HSE run on SnCu (Cmcm) finished: computed electronic band gap = 0.00 eV
PET-OMAD-S (machine-learned potential) run on Al2NP (Pmc2_1), at 12 GPa finished: mean phonon thermal conductivity κ_ph at a temperature of 300 K = 40.73 W/m·K, Tr(κ_L)/3 at room temperature with zero isotopic mass variance = 40.74 W/m·K
N12 run on A15 Ti3Au (remark: without LO-TO splitting) finished: highest optical phonon frequency at Γ = 290 1/cm
GFN1-xTB (tight binding) run on cubic titanium disulphide finished: atomic volume = 18.8 Å³/atom [measured: TiS2 (C2/m): volume 39.12 Å³/atom (diffraction)]